| Compound | Symmetry | System | experimental value | Theory | Remark | Result |
|---|---|---|---|---|---|---|
| Cr₄RuIr₄ intermetallic | Imm2 | - | - | HSE06 | doubtful: the cells may differ in a second way, such as a distortion that only some of them made, so their differences needn't come from the stated change | N(E) within ~0.2 eV of E_F 0.645 states/eV per atom |
| Hf₂ReS₃Se₃ | Cm | +1% biaxial strain in the (001) plane | - | vdW-DF-C09 | - | N(E) within ~0.2 eV of E_F 0.236 states/eV per atom |
| barium platinum copper antimonide (Ba₂PtCuSb₂) | P6̄m2 | +1.5% biaxial strain in the (0001) plane | - | LDA | - | N(E) within ~0.2 eV of E_F 0.510 states/eV per atom |
| lanthanum platinum tin silicide (LaPtSnSi) | Cmcm | on the lattice of LaPtGeSi | - | r²SCAN | - | N(E) within ~0.2 eV of E_F 0.332 states/eV per atom |
| Nb₈Mo intermetallic | I4/mmm | - | - | HSE12s | - | N(E) within ~0.2 eV of E_F 1.070 states/eV per atom |
| YGeSi | Cmcm | - | - | LDA+U | - | N(E) within ~0.2 eV of E_F 0.430 states/eV per atom |
| Ni₃AgCuGa₃ intermetallic | Pmm2 | at 12 GPa | - | r²SCAN | - | N(E) within ~0.2 eV of E_F 0.434 states/eV per atom |
| Zr3S2Te4 | P3m1 | - | - | BEEF-vdW | - | N(E) within ~0.2 eV of E_F 0.207 states/eV per atom |
| CeFeGa₂ intermetallic | Cmcm | - | - | PBEsol | - | N(E) within ~0.2 eV of E_F 1.104 states/eV per atom |
| FeNiAg₂ intermetallic | P4mm | - | - | PBEsol | - | N(E) within ~0.2 eV of E_F 0.862 states/eV per atom; mean Fermi speed 2.874 10⁵ m/s; DOS spin polarization near E_F -66.01 %; maximum local spin moment 2.743 μ_B; magnetocrystalline anisotropy energy (positive for an easy axis) -0.044 meV/atom; K_MCA (> 0 for an easy axis) -0.506 MJ/m³ |
| Co₃Ga₂In₂ intermetallic | R3̄m | - | - | r²SCAN | - | N(E) within ~0.2 eV of E_F 0.839 states/eV per atom |
| TiRu₄Al₃ intermetallic | P4/mmm | - | - | BLYP | - | N(E) within ~0.2 eV of E_F 0.722 states/eV per atom |
| calcium technetium fluoride (CaTcF₆) | Fm3̄m | - | - | PBEsol | doubtful: the average over energy may be far from the value at the Fermi level itself, and can even change the other way | N(E) within ~0.2 eV of E_F 1.877 states/eV per atom |
| BaRu₂Ga₅ intermetallic | Immm | -0.5% biaxial strain in the (001) plane | - | r²SCAN | - | N(E) within ~0.2 eV of E_F 0.518 states/eV per atom |
| HfTiZr₄Sn₄ intermetallic | P4/m | on the lattice of HfTiZr4Ga4 | - | r²SCAN | doubtful | N(E) within ~0.2 eV of E_F 0.755 states/eV per atom |
| titanium vanadium carbide (Ti₃VC₄) | Cmmm | - | - | revTPSS | - | N(E) within ~0.2 eV of E_F 0.316 states/eV per atom |
| Ru2Te | P63/mmc | - | - | r²SCAN | - | N(E) within ~0.2 eV of E_F 0.943 states/eV per atom; G_VRH 50.74 GPa; Hill Young's modulus E_H 139.4 GPa; single-crystal elastic constant C11 263.1 GPa; single-crystal elastic constant C12 186.9 GPa; single-crystal elastic constant C13 134.3 GPa |
| NbMo intermetallic | Pm3̄m | - | - | PBEsol+SOC | - | N(E) within ~0.2 eV of E_F 0.575 states/eV per atom; mean Fermi speed 8.427 10⁵ m/s |
| Ni₂CuAl₄ intermetallic | C2/m | - | - | r²SCAN | - | N(E) within ~0.2 eV of E_F 0.329 states/eV per atom; G_VRH 54.02 GPa; Hill Young's modulus E_H 140.2 GPa; Poisson's ratio (Voigt–Reuss–Hill average) 0.298; longitudinal sound speed in the polycrystalline material 6.074 km/s; polycrystalline transverse sound velocity 3.261 km/s |
| rubidium copper cobalt telluride (RbCuCoTe₂) | I4̄m2 | - | - | WC | - | N(E) within ~0.2 eV of E_F 0.972 states/eV per atom; DOS spin polarization near E_F -57.95 %; maximum local spin moment 1.775 μ_B |
| Co2RhAl4 | R-3m | - | - | LDA | - | N(E) within ~0.2 eV of E_F 0.608 states/eV per atom |
| Hf₃FeNi₂ intermetallic | P4/mmm | - | - | MS0 | - | N(E) within ~0.2 eV of E_F 0.581 states/eV per atom |
| CoPt3 | Pm-3m | +0.5% uniaxial strain along [001] | CoPt3 (phase not stated): magnetic anisotropy constant 0.38 MJ/m³ (uniaxial perpendicular Ku, polycrystalline MBE film grown on silica at 300 C); unstrained CoPt3 (Pm-3m): ordered moment 1.64 μB (for Co, polarized neutron diffraction) | WC | - | N(E) within ~0.2 eV of E_F 1.382 states/eV per atom; mean Fermi speed 3.324 10⁵ m/s; DOS spin polarization near E_F -39.70 %; maximum local spin moment 1.876 μ_B; magnetocrystalline anisotropy energy (positive for an easy axis) 0.024 meV/atom; K_MCA (> 0 for an easy axis) 0.271 MJ/m³ |
| TiWPt2Al4 | Pmm2 | - | - | optB88-vdW | - | N(E) within ~0.2 eV of E_F 0.513 states/eV per atom |
| GaIn₃N₂Sb₂ | Pm | - | - | r2SCAN+rVV10 | - | N(E) within ~0.2 eV of E_F 0.256 states/eV per atom |
| Zr3Se | Cmcm | +3% uniaxial strain along [010] | - | r²SCAN | - | N(E) within ~0.2 eV of E_F 0.647 states/eV per atom; strain energy 8.770 meV/atom; uniaxial stress (+ tensile, − compressive) 4.209 GPa |
| CsCl-type PbS | - | - | - | HSE06 | - | N(E) within ~0.2 eV of E_F 0.112 states/eV per atom |
| hafnium niobium germanide (Hf₂NbGe₂) | P4/mbm | - | - | r²SCAN | - | N(E) within ~0.2 eV of E_F 0.388 states/eV per atom |
| NiAs-type CrTe | P63/mmc | - | ordered moment 2.45 μB (NiAs type, for Cr) | PBEsol+SOC | - | N(E) within ~0.2 eV of E_F 0.689 states/eV per atom; maximum local spin moment 3.227 μ_B; maximum absolute local orbital moment 0.007 μ_B |
| yttrium indium nitride (Y₃InN) | Pm3̄m | on the lattice of Y3TiN | - | PBEsol | doubtful: two programs disagree under PBEsol | N(E) within ~0.2 eV of E_F 0.377 states/eV per atom |
| NbMoAl₆ intermetallic | P4/mmm | - | - | HSE06 | - | N(E) within ~0.2 eV of E_F 0.317 states/eV per atom; G_VRH 95.74 GPa; Hill Young's modulus E_H 235.2 GPa; single-crystal elastic constant C11 224.7 GPa; single-crystal elastic constant C12 136.5 GPa; single-crystal elastic constant C13 72.77 GPa |
| ScAsRu₂O₆ | C2/m | - | - | PBEsol | - | N(E) within ~0.2 eV of E_F 0.564 states/eV per atom |